Simulation summary

Calculations on AgSbO3 [R-3, rhombohedral] (on the lattice of KSbO3) with GGA-PBE yield a mean distance to the nearest neighbour of 2.105 Å and a mean distance from the Ag site to its 3 nearest neighbours of 2.362 Å. Calculations on TiSiC2 [P63mc] with PET-OMat-S (machine-learned potential) yield a bulk modulus of 173 GPa. With r2SCAN+D3(BJ)-ATM, we obtain for HfSnSe4 [P-3m1, trigonal] (on the lattice of SnGeSe4) a calculated smallest direct gap of 1.216 eV. With EAM (force field), we obtain for TaW2Mo2 [C2/m, monoclinic] (+1.6% biaxial strain in the (001) plane, other dimensions held) an energy relative to the unstrained cell of 15.28 meV/atom and a mean in-plane stress, positive in tension of 9.154 GPa. Calculations on CsKO [F-43m, cubic] with r²SCAN yield a mean electron mass of 0.38 electron masses. Calculations on PdNi3Si2 [P-3m1, trigonal] with PET-OMat-S (machine-learned potential) yield an energy of formation of -0.50 eV per atom. Calculations on Al3GaSe6 [R3] with GGA-PBE yield a mean electron mass of 0.06 electron masses. Calculations on CoCu [Pmm2, orthorhombic] with MEAM (force field) yield a bulk modulus of 168 GPa. Calculations on ScGa3O6 [R3, rhombohedral] (+2.25% uniaxial strain along [11-20]) with GGA-PBE yield a lattice constant c of 13.77 Å, a density of 5.481 g/cm³, a mean distance to the nearest neighbour of 1.964 Å, a shortest distance from Ga to its first shell of neighbours of 1.941 Å and a longest distance from Ga to its first shell of neighbours of 2.186 Å. With GLLB-SC, we obtain for GeSiN2O [Cc, monoclinic] (-1% uniaxial strain along [010]) (remark: doubtful) a hole mass (harmonic mean over directions) of 2.079 m_e. With Tersoff (force field), we obtain for wurtzite GaAs [P63mc] (-0.75% biaxial strain in the (0001) plane) a volume of 22.4 Å³ per atom. Experimentally, unstrained GaAs (F-43m) has a volume of 22.59 Å³/atom (diffraction). Calculations on L12 NbCo3 [Pm-3m, cubic] with GGA-PBEsol yield a volume of 11.5 Å³ per atom.